{"formula": "monoclinic K2ScSbTe3S", "sg": "Pm", "case": "+1.2% uniaxial strain along [001]", "xc": "TASK", "calculated VBM–CBM gap [eV]": 2.05}
{"formula": "Cd4STe3", "sg": "I-42m", "xc": "r2SCAN", "ρ [g/cc]": 5.519, "mean nearest-neighbour distance [angstrom]": 2.672, "length of lattice vector a [angstrom]": 6.391, "c [angstrom]": 12.74, "average bond length from Cd to its 4 closest atoms [angstrom]": 2.768}
{"formula": "KCdSbCl6", "sg": "P312", "case": "-3% biaxial strain in the (0001) plane, other dimensions held", "xc": "HISS+SOC", "lowest zone-center optical phonon frequency (negative if imaginary) [1/cm]": 17.16}
{"formula": "tetragonal Cs4Ba3SrBi4", "sg": "I-42m", "xc": "PBEsol", "enthalpy of formation [eV/atom]": -0.71}
{"formula": "hexagonal AgZn5", "sg": "P-62m", "xc": "PBEsol", "mean atomic volume [A^3/atom]": 14.3}
{"formula": "monoclinic Mo4S7Se", "sg": "Cm", "xc": "rVV10", "mean atomic volume [A^3/atom]": 18.9}
{"formula": "tetragonal YNiP2", "sg": "I-4m2", "xc": "r2SCAN", "length of lattice vector a [angstrom]": 3.809, "c [angstrom]": 9.137, "ρ [g/cc]": 5.251, "mean nearest-neighbour distance [angstrom]": 2.396}
{"formula": "hexagonal NbIrCo", "sg": "P63/mmc", "xc": "r2SCAN", "length of lattice vector a [angstrom]": 4.232, "c [angstrom]": 5.344, "ρ [g/cc]": 13.79, "mean nearest-neighbour distance [angstrom]": 2.519, "minimum first-shell distance around Co [angstrom]": 2.443, "longest Co–neighbour distance in the first coordination sphere [angstrom]": 2.785}
{"formula": "orthorhombic Co2Pd3Pt3", "sg": "Fmmm", "xc": "PET-OMat-S (machine-learned potential)", "mean atomic volume [A^3/atom]": 14.5}
{"formula": "tetragonal Ag2ZnSnS4", "sg": "I-42m", "case": "+1% biaxial strain in the (001) plane", "xc": "CAM-B3LYP", "lowest zone-center optical phonon frequency (negative if imaginary) [1/cm]": 55.41}
{"formula": "YAuSe2", "sg": "R-3m", "xc": "PBEsol", "remark": "without LO-TO splitting", "highest phonon wavenumber at q = 0 (without LO–TO splitting) [1/cm]": 259}
{"formula": "B1 HfN", "case": "+1.6% uniaxial strain along [111]", "xc": "r2SCAN", "mean atomic volume [A^3/atom]": 11.7, "measured": "unstrained HfN (Fm-3m): volume 11.53 Å³/atom (diffraction)"}
{"formula": "MgTiO3", "sg": "Cmcm", "case": "on the lattice of MgSiO3", "xc": "PBEsol", "lowest zone-center optical phonon frequency (negative if imaginary) [1/cm]": 44.88}
{"formula": "orthorhombic MoRh2", "sg": "Cmcm", "xc": "HISS+SOC", "calculated VBM–CBM gap [eV]": 0.00, "measured": "MoRh2 (ε, hexagonal, P63/mmc): band gap 0 eV (a metal, no gap)"}
{"formula": "Rb2HgGeSe4", "sg": "I-42m", "case": "-0.5% biaxial strain in the (100) plane", "xc": "M06-SX", "calculated minimum direct band gap [eV]": 2.942}
{"formula": "wurtzite BeO", "sg": "P63mc", "case": "+2% uniaxial strain along [1-100]", "xc": "HISS", "calculated VBM–CBM gap [eV]": 10.67, "measured": "unstrained BeO (P63mc): band gap 10.6 eV"}
{"formula": "ZrNi2Cu3", "sg": "P6/mmm", "case": "on the lattice of ZrNi2Zn3", "xc": "PBEsol", "total magnetic moment per atom [μ_B/atom]": 0.00}
{"formula": "monoclinic La4Ga3Si5", "sg": "Cm", "xc": "PBEsol", "Debye characteristic temperature from elastic data [K]": 326.5}
{"formula": "CuAgGa2S2Se2", "sg": "P1", "case": "on the lattice of CuAgIn2S2Se2", "xc": "HSE06", "calculated minimum direct band gap [eV]": 1.246}
{"formula": "PdNiGe", "sg": "P4/nmm", "case": "+1.5% biaxial strain in the (110) plane", "xc": "PET-OMAD-S (machine-learned potential)", "energy relative to the unstrained structure [meV/atom]": 5.507, "average in-plane stress (tensile positive) [GPa]": 4.341}
{"formula": "trigonal Mg3Cd3SeTe5", "sg": "P3m1", "xc": "HSE12", "calculated VBM–CBM gap [eV]": 2.32}
{"formula": "CaZr2Ir2", "sg": "Fmmm", "xc": "r2SCAN", "length of lattice vector a [angstrom]": 6.380, "length of lattice vector b [angstrom]": 6.381, "c [angstrom]": 11.01, "ρ [g/cc]": 8.992, "mean nearest-neighbour distance [angstrom]": 2.790, "average bond length from Zr to its 4 closest atoms [angstrom]": 2.694}
{"formula": "tetragonal GaAlN2", "sg": "P4/nmm", "case": "+1.5% shear strain between [110] and [001]", "xc": "r2SCAN", "remark": "without LO-TO splitting", "highest phonon wavenumber at q = 0 (without LO–TO splitting) [1/cm]": 752}
{"formula": "cubic HfFe5", "sg": "F-43m", "case": "at 5 GPa", "xc": "HSE06", "total magnetic moment per atom [μ_B/atom]": 2.04}
{"formula": "trigonal Ni2AgSn2", "sg": "P3m1", "xc": "HSE06", "density of states within about 0.2 eV of the Fermi energy [states/eV per atom]": 0.273}
{"formula": "rhombohedral InAl4N2P3", "sg": "R3m", "case": "+1% biaxial strain in the (10-10) plane", "xc": "r2SCAN", "mean atomic volume [A^3/atom]": 17.5}
{"formula": "tetragonal CsKRb2Li4Te4", "sg": "I4mm", "xc": "GW (G0W0 from PBEsol)", "calculated VBM–CBM gap [eV]": 3.54}
{"formula": "Heusler MnRh2Ge", "xc": "optB86b-vdW", "calculated VBM–CBM gap [eV]": 0.00}
{"formula": "trigonal ZnNbF6", "sg": "P312", "case": "+1.6% biaxial strain in the (0001) plane", "xc": "r2SCAN", "mean atomic volume [A^3/atom]": 13.0}
{"formula": "monoclinic Pb2Ge3", "sg": "C2/m", "xc": "HSE06", "calculated VBM–CBM gap [eV]": 0.00}
{"formula": "Be2Zn3CdSe3STe2", "sg": "P1", "xc": "WC", "calculated VBM–CBM gap [eV]": 1.34}
{"formula": "tetragonal KLiMgS2", "sg": "I-4m2", "xc": "PBEsol", "hole eff. mass (directional harmonic avg.) [m_0]": 1.127, "shear modulus (VRH average) [GPa]": 11.54, "Hill Young's modulus EH [GPa]": 30.39, "C11 [GPa]": 70.46, "C12 [GPa]": 8.69}